Computed values

Calculations on a neutral Te monovacancy (V$_{Te}$) in trigonal Ga$_2$SiTe (P$\bar{3}$m1) (Te-rich) with r2SCAN+rVV10 yield an E$_f$ of 2.61 eV.
With r2SCAN meta-GGA, we obtain for tetragonal intermetallic YUPt$_6$ (P4/mmm) a mean atomic volume of 17.5 Å³/atom.
With r2SCAN meta-GGA, we obtain for the (111) surface of Hf2Zr2O (P4/mmm) (slab: large) an adsorption energy E$_{ads}$ of S at the r2SCAN level of -3.90 eV.
Calculations on trigonal Ge$_2$InSbTe$_5$ (P3m1) (no spin) with r2SCAN+rVV10 yield a mean atomic volume of 29.8 Å³/atom.
Calculations on interstitial Be in Li5Sr2Pd5 (Pmmm) with r2SCAN meta-GGA yield a net spin moment change of the simulation cell after inserting one beryllium atom of 0.00 μB.
With r2SCAN meta-GGA, we obtain for monoclinic silver zinc indium sulfide (AgZn$_3$InS$_5$) (P2$_1$) a mean atomic volume of 21.4 Å³/atom.
With the study of adsorption in HSE06+D4 (starting from r2SCAN's structures), we obtain for the (100) facet of orthorhombic potassium silver arsenide (K$_2$AgAs) (Cmcm) a HSE06-D4 adsorption energy of CO of -0.37 eV.
Calculations on a neutral O monovacancy (V$_{O}$) in monoclinic O$_4$TeZn (P2$_1$/c) with r2SCAN meta-GGA yield a total magnetic moment change ΔM upon vacancy formation of 0.00 μB.
With G0W0 with spin-orbit coupling, we obtain for monoclinic SSe$_2$Zn$_3$ (Cc) a calculated energy band gap of 2.86 eV.
Calculations on monoclinic CaO$_6$Sr$_2$W with HSE06 hybrid DFT yield a calculated energy band gap of 4.70 eV. As measured, it has a band gap of 3.6 eV (powder, diffuse reflectance).
Calculations on CsTl4Bi2 (Cmmm) with r2SCAN+rVV10 yield a magnetization M of 0.00 μB/atom.
Calculations on orthorhombic As$_3$In$_5$S$_3$ (121) (Pmm2) with r2SCAN+rVV10 yield a surface energy γ of 0.64 J/m².